Computed values

When bulk OPb (tetragonal alpha-OPb, P4/nmm) is measured, the band gap is 1.9 eV (optical measurement).
Q: What does DFT (PBEsol) give for a freestanding sheet of α-OPb (3-layer)?
A: The calculated band gap is 1.66 eV.

Experiment gives bulk S3Sb2 (Pnma) a smallest direct gap of 1.72 eV (single crystal, optical absorption).
Task: estimate the HSE06@PBE result for a freestanding sheet of S3Sb2 (space group R-3m, #166) (2-layer).
Answer: calculated smallest direct gap 0.867 eV